Q: What does GGA-PBEsol give for LaHfNO2 (Pmma) (remark: without LO-TO splitting)?
A: The highest zone-center phonon frequency is 905 cm-1.

Task: estimate the GGA-PBEsol result for SrHg (No. 221) (remark: without LO-TO splitting).
Answer: highest zone-center phonon frequency 90 cm-1

Q: What does GGA-PBEsol give for AlSb (No. 59) (+1.6% biaxial strain in the (100) plane, other dimensions held) (remark: without LO-TO splitting)?
A: The highest zone-center phonon frequency is 202 cm-1.
In experiments on unstrained AlSb (F-43m), the highest zone-centre phonon is 319 cm⁻¹ (infrared reststrahlen reflectivity).

Q: What does rev-vdW-DF2 give for 2H-ZnS (+2.25% uniaxial strain along [0001], other dimensions held) (remark: without LO-TO splitting)?
A: The highest zone-center phonon frequency is 313 cm-1.
Experimentally, unstrained ZnS (F-43m) has a highest zone-centre phonon of 277 cm⁻¹ (Raman scattering at room temperature).

Q: What does PBE+D3(BJ) give for Mo2SSe3 (P3m1) (+0.75% biaxial strain in the (0001) plane) (remark: without LO-TO splitting)?
A: The highest zone-center phonon frequency is 429 cm-1.

Q: What does PET-OMat-S (machine-learned potential) give for a nanosheet of TiSnSe4 (-1.5% biaxial strain in its plane) (remark: without LO-TO splitting)?
A: The highest zone-center phonon frequency is 276 cm-1.

Task: estimate the GGA-PBEsol result for B2 CoAl (Pm-3m) (remark: without LO-TO splitting).
Answer: highest zone-center phonon frequency 341 cm-1

Q: What does PET-MAD-S 1.6 (machine-learned potential) give for TlPbI3 (No. 221) (at 2 GPa) (remark: without LO-TO splitting)?
A: The highest zone-center phonon frequency is 125 cm-1.

Q: What does SevenNet-l3i5 (machine-learned potential) give for K5AgS3 (No. 189) (remark: without LO-TO splitting)?
A: The highest zone-center phonon frequency is 238 cm-1.

Q: What does GGA-PBEsol give for delafossite CuInO2 (+0.5% biaxial strain in the (10-10) plane) (remark: without LO-TO splitting)?
A: The highest zone-center phonon frequency is 647 cm-1.
Experiment gives unstrained CuInO2 (3-layer polytype, R-3m) a highest zone-centre phonon of 678 cm⁻¹ (powder, Raman).

Q: What does SevenNet-l3i5 (machine-learned potential) give for Zn4GeSiO8 (No. 156) (remark: without LO-TO splitting)?
A: The highest zone-center phonon frequency is 867 cm-1.

Task: estimate the PET-OMat-S (machine-learned potential) result for ordered Ga0.5Al0.5N (No. 160) (remark: without LO-TO splitting).
Answer: highest zone-center phonon frequency 693 cm-1

Q: What does GGA-PBE give for BaSnZr2O6 (No. 38) (remark: without LO-TO splitting)?
A: The highest zone-center phonon frequency is 686 cm-1.

Task: estimate the WC result for WMo (Cmmm) (remark: without LO-TO splitting).
Answer: highest zone-center phonon frequency 254 cm-1

Q: What does GGA-PBEsol give for NaLi2F3 (Immm) (remark: without LO-TO splitting)?
A: The highest zone-center phonon frequency is 430 cm-1.

Q: What does PET-MAD-S 1.6 (machine-learned potential) give for LiVS3 (No. 161) (remark: without LO-TO splitting)?
A: The highest zone-center phonon frequency is 454 cm-1.

Q: What does r²SCAN give for ordered Ge0.25Si0.75 (No. 156) (+1.6% uniaxial strain along [0001]) (remark: without LO-TO splitting)?
A: The highest zone-center phonon frequency is 494 cm-1.
As measured, Ge0.25Si0.75 (diamond-type random alloy, Fd-3m) has a highest zone-centre phonon of 502 cm⁻¹ (film, 300 K, Raman scattering).

Q: What does PET-OMAD-S+D3(BJ) (machine-learned potential) give for ordered CdSe0.5Te0.5 (No. 115) (-2.4% biaxial strain in the (001) plane) (remark: without LO-TO splitting)?
A: The highest zone-center phonon frequency is 184 cm-1.

Q: What does LDA give for Sr2ZrTiO6 (No. 99) (remark: without LO-TO splitting)?
A: The highest zone-center phonon frequency is 807 cm-1.

Task: estimate the SevenNet-l3i5 (machine-learned potential) result for NiTi2 (No. 225) (remark: without LO-TO splitting).
Answer: highest zone-center phonon frequency 207 cm-1

Q: What does GGA-PBE give for rock-salt HfN (Fm-3m) (-2.4% biaxial strain in the (001) plane, other dimensions held) (remark: without LO-TO splitting)?
A: The highest zone-center phonon frequency is 559 cm-1.

Task: estimate the GGA-PBE result for TiC (No. 186) (remark: without LO-TO splitting).
Answer: highest zone-center phonon frequency 834 cm-1

Q: What does vdW-DF give for Ge3C (No. 115) (remark: without LO-TO splitting)?
A: The highest zone-center phonon frequency is 502 cm-1.

Task: estimate the PET-OMat-S (machine-learned potential) result for Al2NP (No. 156) (remark: without LO-TO splitting).
Answer: highest zone-center phonon frequency 625 cm-1